Simulation summary

1. CsTlCu2Br3Cl [P1], -2.4% biaxial strain in the (001) plane: DD-RSH-CAM+SOC calculated band gap 4.88 eV
2. NbRuRhAl [P4mm]: DFT (PBEsol) density of states within about 0.2 eV of the Fermi level 0.638 states/eV per atom, mean Fermi velocity 4.138 10⁵ m/s, shear modulus (Hill average) 92.89 GPa, Young's modulus (Hill average) 245.4 GPa, elastic constant C11 336.6 GPa, elastic constant C12 151.9 GPa
3. Cd5MgS4Se2 [Pmm2]: DFT (r2SCAN) static dielectric constant 8.8
4. OsO4 [I-42m], at 8 GPa: PET-OMat-S+D3(BJ) (machine-learned potential) (remark: without LO-TO splitting) highest zone-center phonon frequency 1025 cm⁻¹
5. CaH2 [Fm-3m]: PBEsol+D3 volume 12.6 Å³ per atom [measured: CaH2 (Pnma): volume 12.23 Å³/atom (293 K, diffraction)]
6. Mg2SiGeSe6 [R3]: DFT (PBEsol) volume 21.6 Å³ per atom
7. Ca2AuP [Fm-3m]: DFT (LDA) formation energy -0.98 eV per atom
8. CsMg2Cd2P3 [P4mm]: DFT (r2SCAN) (remark: doubtful: two programs disagree under PBEsol) mean electron effective mass 0.32 electron masses
9. MgGeN2 [P3m1]: DFT (LDA) (remark: doubtful: the gap is so narrow that the bands may be inverted) hole mass (harmonic mean over directions) 0.403 m_e
10. K3Ta2BiO9 [P-3m1], +0.75% biaxial strain in the (0001) plane: mBJ calculated smallest direct gap 2.757 eV
11. Zr3Sb [Pmmn]: DFT (PBEsol) density of states within about 0.2 eV of the Fermi level 0.956 states/eV per atom
12. RbCdBiF6 [P312], on the lattice of RbHgBiF6: r²SCAN0 calculated band gap 6.91 eV
13. SrAl2P2 [P63/mmc]: DFT (r2SCAN) volume 22.8 Å³ per atom
14. HfS3 [P21/m], +1.8% shear strain between [100] and [010]: HSE06+D3 (remark: without LO-TO splitting) highest zone-center phonon frequency 554 cm⁻¹ [measured: unstrained HfS3 (P21/m): highest zone-centre phonon 524 cm⁻¹ (298 K, Ag mode, Raman)]
15. Cu2Ge [Fm-3m]: DFT (PBEsol) formation energy 0.14 eV per atom
16. NiSi [Pmmn], +2.25% shear strain between [001] and [010]: hybrid DFT (HSE06) density of states within about 0.2 eV of the Fermi level 0.203 states/eV per atom, mean Fermi velocity 7.465 10⁵ m/s, energy relative to the unstrained cell 2.430 meV/atom, shear stress 3.080 GPa
17. SrPdAg4 [F-43m]: MACE-MPA-0 (machine-learned potential) (remark: without LO-TO splitting) highest zone-center phonon frequency 196 cm⁻¹
18. TaTiN2 [Pmma], on the lattice of TaMoN2: mBEEF density of states within about 0.2 eV of the Fermi level 0.435 states/eV per atom
19. BaCaZn2Sn2 [P-3m1]: PET-OMat-S (machine-learned potential) bulk modulus 36 GPa
20. MgHgO2 [C2/c]: hybrid DFT (HSE06) calculated smallest direct gap 3.664 eV
21. K2AuH5 [I4mm]: DFT (PBEsol) bulk modulus 15 GPa
22. CaScP [P4/nmm]: OFR2 density of states within about 0.2 eV of the Fermi level 0.807 states/eV per atom
23. InAlZnO4 [R3m]: DFT (PBEsol) volume 11.2 Å³ per atom
24. In4GaAs3Sb2 [Cm]: DFT (r2SCAN) formation energy -0.31 eV per atom
25. NbIrCo2 [P4/mmm]: r²SCAN+rVV10 density of states within about 0.2 eV of the Fermi level 0.669 states/eV per atom, mean Fermi velocity 3.486 10⁵ m/s
26. Ba4Hf3PbO12 [P4/mmm]: DFT (PBEsol) volume 14.7 Å³ per atom
27. ZrRuIrSi2 [I-4m2]: DFT (r2SCAN) density of states within about 0.2 eV of the Fermi level 0.384 states/eV per atom, Drude plasma energy (mean over directions) 4.760 eV, Drude plasma energy (in the basal plane) 4.202 eV, Drude plasma energy (along c) 5.715 eV, resistivity times mean free path, ρλ (mean over directions) 14.29 10⁻¹⁶ Ω m², resistivity times mean free path, ρλ (in the basal plane) 16.93 10⁻¹⁶ Ω m²
28. KInC2O6 [R-3], +0.8% biaxial strain in the (0001) plane: hybrid DFT (HSE06) calculated smallest direct gap 5.905 eV, energy relative to the unstrained cell 0.647 meV/atom, mean in-plane stress, positive in tension 0.977 GPa
29. FeSb2 [Pnnm]: DFT (PBEsol) elastic Debye temperature 381.8 K [measured: Debye temperature 327 K (from 270-560 K data, Mössbauer isomer shift)]
30. YTi2Rh3 [P4/mmm]: PET-OMAD-S (machine-learned potential) formation energy -0.78 eV per atom
31. ScIr2NiB [P4/mmm]: DFT (PBEsol) volume 13.0 Å³ per atom
32. MgCu2SiSTe3 [Cm]: DFT (LDA) volume 23.9 Å³ per atom